Computed values

intermetallic Pt2Al3 (P-3m1) by DFT (PBEsol) (remark: without LO-TO splitting) -> top zone-centre optical mode 357 cm⁻¹
TaGa3 (Pm-3m) by DFT (PBEsol) (remark: without LO-TO splitting) -> top zone-centre optical mode 205 cm⁻¹
Cd2HgSeTe2 (I-4m2) by DFT (PBEsol) (remark: without LO-TO splitting) -> top zone-centre optical mode 166 cm⁻¹
tantalum vanadium nitride Ta2VN3 (P-62m) by DFT (PBEsol) (remark: without LO-TO splitting) -> top zone-centre optical mode 714 cm⁻¹
C2HfSi (P3m1) by DFT (PBEsol) (remark: without LO-TO splitting) -> top zone-centre optical mode 782 cm⁻¹
antifluorite potassium sulfide, at p = 6 GPa by DFT (PBEsol) (remark: without LO-TO splitting) -> top zone-centre optical mode 238 cm⁻¹
intermetallic LiBaBi (P6_3/mmc) by DFT (LDA) (remark: without LO-TO splitting) -> top zone-centre optical mode 328 cm⁻¹
W2CSi (P-6m2) by PET-OMAD-S (machine-learned potential) (remark: without LO-TO splitting) -> top zone-centre optical mode 670 cm⁻¹
rutile germanium dioxide, biaxial ε∥ = -1.2%, (001) plane by CHGNet 0.3.0 (machine-learned potential) (remark: without LO-TO splitting) -> top zone-centre optical mode 811 cm⁻¹ [measured: unstrained GeO2 (rutile, P42/mnm): highest zone-centre phonon = 870 cm⁻¹ (B2g Raman)]
fluorite-type niobium dihydride (Fm-3m) by PET-OMAD-S (machine-learned potential) (remark: without LO-TO splitting) -> top zone-centre optical mode 1283 cm⁻¹
hafnium titanium niobium nitride HfTi2NbN4 (P-6m2) by PET-OMAD-S (machine-learned potential) (remark: without LO-TO splitting) -> top zone-centre optical mode 688 cm⁻¹
rock-salt KBr (Fm-3m), at 3 GPa by DFT (PBEsol) (remark: without LO-TO splitting) -> top zone-centre optical mode 152 cm⁻¹ [measured: KBr (Fm-3m): highest zone-centre phonon = 115 cm⁻¹ (film, far-infrared transmission)]
nickel yttrium sulfide Ni3Y2S2 (R-3m) by DFT (PBEsol) (remark: without LO-TO splitting) -> top zone-centre optical mode 359 cm⁻¹
cobalt zirconium silicide Co2ZrSi2 (I4/mmm), at p = 10 GPa by DFT (PBEsol) (remark: without LO-TO splitting) -> top zone-centre optical mode 558 cm⁻¹
lithium oxide (Fm-3m) by DFT (PBEsol) (remark: without LO-TO splitting) -> top zone-centre optical mode 537 cm⁻¹ [measured: highest zone-centre phonon = 520 cm⁻¹ (antifluorite, powder, Raman spectroscopy)]
rhombohedral sodium azide by DFT (LDA) (remark: without LO-TO splitting) -> top zone-centre optical mode 2302 cm⁻¹